Simulation summary

With r2SCAN, we obtain for Cu3Zn4Ga (No. 187) an atomic volume of 13.0 A^3/atom.
With rev-vdW-DF2, we obtain for NaZnAs (No. 129) an atomic volume of 20.4 A^3/atom.
With r2SCAN, we obtain for Mn3Rh13 (No. 38) an atomic volume of 13.7 A^3/atom.
With r²SCAN+rVV10, we obtain for matlockite (PbClF) (P4/nmm) an atomic volume of 20.0 A^3/atom. Measurements on PbClF (P4/nmm) find a volume of 20.31 Å³/atom (diffraction).
Calculations on Rh4Pd5 (No. 139) with OFR2 yield an atomic volume of 14.2 A^3/atom.
With r2SCAN, we obtain for Er2O2Te (I4/mmm) an atomic volume of 18.5 A^3/atom.
With HSE06, we obtain for ZrTi3Ge4O12 (I4mm) an atomic volume of 13.1 A^3/atom.
With r²SCAN+rVV10, we obtain for CuIn3Se5 (No. 1) an atomic volume of 26.7 A^3/atom.
Calculations on AgSbSe (Pmn21) with r2SCAN yield an atomic volume of 25.3 A^3/atom.
Calculations on Ti4N5 (C2/m) with r2SCAN yield an atomic volume of 10.3 A^3/atom.
Calculations on Y2MoO6 (C2/c) with r²SCAN0 yield an atomic volume of 12.6 A^3/atom. Experimentally, it has a volume of 12.70 Å³/atom (diffraction).
Calculations on HfRhSn (No. 190) with r2SCAN yield an atomic volume of 18.6 A^3/atom.
Calculations on SrAu2Sb2 (No. 11) with r²SCAN+rVV10 yield an atomic volume of 25.4 A^3/atom.
Calculations on Pt2Mo-type MoNi2 with r2SCAN yield an atomic volume of 12.0 A^3/atom.
With r2SCAN, we obtain for MnPd6Tl (No. 107) an atomic volume of 15.7 A^3/atom.
With r2SCAN, we obtain for Nd2RuC4 (Ibam) an atomic volume of 15.0 A^3/atom.
Calculations on Sc5O (C2/c) with r2SCAN yield an atomic volume of 20.4 A^3/atom.
Calculations on hexagonal yttrium fluorosulfide with r²SCAN+D4 yield an atomic volume of 19.6 A^3/atom. Measurements on it find a volume of 19.88 Å³/atom (diffraction).
With optB86b-vdW, we obtain for ZrGeTe4 (No. 36) an atomic volume of 29.5 A^3/atom. Measurements on it find a volume of 29.04 Å³/atom (150 K, diffraction).
Calculations on ZrRhCu (Pnma) with r2SCAN yield an atomic volume of 16.1 A^3/atom.
Calculations on MgPo (F-43m) with r2SCAN yield an atomic volume of 37.0 A^3/atom.
Calculations on ThRu3B2 (No. 191) with r2SCAN yield an atomic volume of 13.5 A^3/atom. Measurements on ThRu3B2 (P6/mmm) find a volume of 13.54 Å³/atom (diffraction).
With r2SCAN, we obtain for TcNi2 (No. 71) an atomic volume of 11.6 A^3/atom.
With PBEsol, we obtain for BaZn2Sb2 (No. 62) an atomic volume of 26.8 A^3/atom.
Calculations on Ti(CO3)2 (Pa-3) with HSE06 yield an atomic volume of 11.9 A^3/atom.
With HSE06, we obtain for AgMg2GaS4 (I-42m) an atomic volume of 22.2 A^3/atom.
Calculations on Au5Si2 (No. 63) with r2SCAN yield an atomic volume of 17.9 A^3/atom.
Calculations on LiPd6Te (No. 225) with r2SCAN yield an atomic volume of 15.5 A^3/atom.
With r2SCAN, we obtain for Ag2CdSiS4 (No. 82) an atomic volume of 22.3 A^3/atom.
Calculations on YRu3B2 (No. 191) with r2SCAN yield an atomic volume of 13.1 A^3/atom. As measured, YRu3B2 (P6/mmm) has a volume of 13.13 Å³/atom (diffraction).
Calculations on Ag2HgSiS4 (No. 31) with r²SCAN+rVV10 yield an atomic volume of 22.0 A^3/atom.
With HSEsol, we obtain for cubic BaZrO3 (Pm-3m) an atomic volume of 14.4 A^3/atom. As measured, BaZrO3 (Pm-3m) has a volume of 14.73 Å³/atom (diffraction).